Simulation summary

rev-vdW-DF2 gives an ultrathin sheet of Sb₂S₂Te (two monolayers in the same orientation, sulfur above tellurium) a theoretical band gap of 0.8 eV.
mBEEF predicts that TiCo2As2 (P-3m1) has a theoretical band gap of 0.0 eV.
GW (G₀W₀@HSE06) gives PNBr₂ (Cmc2₁) a theoretical band gap of 6.5 eV.
HSE predicts that TiNb (P-3m1) (4 + 4 superlattice) has a theoretical band gap of 0.0 eV.
r2SCAN+D3(BJ) gives a sheet of In2SeS (two layers, parallel, S over Se) a theoretical band gap of 1.8 eV.
MS-B86bl gives Ir2GaGe (P21/c) (2 + 2 superlattice) a theoretical band gap of 0.0 eV.
r²SCAN gives PbSeS (P4/nbm) (2 + 2 superlattice) (remark: doubtful: the gap is so narrow that the bands may be crossed or inverted) a theoretical band gap of 0.1 eV.
HSE12 predicts that Zr₆CdIn (Pm3̄) (superlattice with 1/1 periodicity) has a theoretical band gap of 0.0 eV.
r²SCAN predicts that ordered ZnSe₀.₅S₀.₅ (P4̄m2) (superlattice with 3/3 periodicity) has a theoretical band gap of 2.1 eV.
WC predicts that tetragonal scheelite BiVO4 (I41/a) has a theoretical band gap of 2.2 eV.
HISS predicts that LaAuAlGa2 (Imm2) has a theoretical band gap of 0.0 eV.
HSE predicts that ScCu₂ (Imma) has a theoretical band gap of 0.0 eV.
HSE gives RbGaAsH (P6₃mc) a theoretical band gap of 1.8 eV.
HSE predicts that Rb₄CuAgP₂ (Amm2) (superlattice with 2/2 periodicity) has a theoretical band gap of 1.8 eV.
HSEsol predicts that MgZnC₃ (P2/m) (superlattice with 1/1 periodicity) has a theoretical band gap of 1.3 eV.
GGA-PBEsol gives LuScSe₄ (P4/nmm) (superlattice with 2/2 periodicity) a theoretical band gap of 0.0 eV.
r2SCAN+SOC gives Ti6SnGeN2 (C2/m) (2 + 2 superlattice) a theoretical band gap of 0.0 eV.
OFR2 gives Co₂Ag (I4/mmm) a theoretical band gap of 0.0 eV.
GGA-PBEsol predicts that BeHgSi₂As₄ (I4̄) has a theoretical band gap of 0.9 eV.
PBEsol+DMFT gives MnCo2Al2Ga2 (P4/mmm) (2 + 2 superlattice) a theoretical band gap of 0.0 eV.
BEEF-vdW predicts that SrLaCo (Cmcm) has a theoretical band gap of 0.0 eV.
SOGGA predicts that TaNbRu₂Co₂Al₂ (P4̄m2) (superlattice with 1/1 periodicity) has a theoretical band gap of 0.0 eV.
r²SCAN predicts that Sr2AgPdAu8 (P-6m2) (2 + 2 superlattice) has a theoretical band gap of 0.0 eV.
In experiments on LaLuO3 (Pnma), the optical gap is 5.6 eV (at an unstated temperature, on a single crystal). DD-r2SCANH+SOC predicts that LaLuO₃ (P2/m) (superlattice with 1/1 periodicity) has a theoretical band gap of 5.8 eV.